Computed values

[SevenNet-0 (machine-learned potential)] ordered Hf0.5Ti0.5SeTe (Pm, No. 6), substitutional Sb on the Te site (SbTe) (next to 1 Hf and 2 Ti), 1 in 8 (remark: doubtful: it includes the strain energy of another functional's geometry): substitution energy = 0.94 eV
[GGA-PBE] zirconium monogermanide (ZrGe) (Pnma, No. 62): volume = 19.0 Å³ per atom
[rigid-ion Morse (force field)] alpha-PbO2-type germanium dioxide(100) surface, 6.5 Å film: surface energy = 2.79 J/m²
[PET-OMAD-S (machine-learned potential)] niobium tin platinum sulfide (Nb2SnPtS8), free-standing 2D crystal (remark: doubtful: the cell and its end members may not have kept one structure): energy of mixing from NbSnS4 and NbPtS4 as such sheets = 10.24 meV/atom
[GGA-PBEsol] ScInAlAs3 (P3m1), neutral Al-on-As antisite (next to 3 In and 3 Sc), 24-atom cell: mean outward shift of the defect site's first shell of neighbours = 0.090 Å, largest shift of a host atom = 0.099 Å
[r²SCAN] zincblende boron nitride(110) surface, 7.6 Å film: surface energy = 2.98 J/m²
[SevenNet-0 (machine-learned potential)] ordered In0.5Ga0.5AlO3 (R3, No. 146): shear modulus (Hill average) = 90.09 GPa, Young's modulus (Hill average) = 233.3 GPa, highest zone-centre vibration of the computed cell = 668.3 cm⁻¹, energy of mixing from GaAlO3 and InAlO3 in the R3c structure = 12.73 meV/atom, Poisson's ratio (Hill average) = 0.295, longitudinal speed of sound in a polycrystal = 7.456 km/s
[GGA-PBE] tin dioxide (SnO2) (P3121, No. 152), (0001) slab, 12.5 Å film: ionization potential = 7.42 eV [experimental value: SnO2 (rutile, P42/mnm): ionisation energy = 8.5 eV]
[GGA-PBEsol] cubic perovskite strontium titanate, neutral Ti-on-Sr antisite (TiSr), 40-atom cell, from the pure elements: defect formation energy = 5.01 eV
[GGA-PBE] ordered Sn0.5Si0.5O2 (P21, No. 4): energy of formation = -2.05 eV per atom
[GGA-PBE] B2 CoTi (Pm-3m, No. 221): volume = 13.3 Å³ per atom
[MS2] CaCrO4 (I41/amd), (110) surface, 5.2 Å film (remark: doubtful): electron affinity = 4.90 eV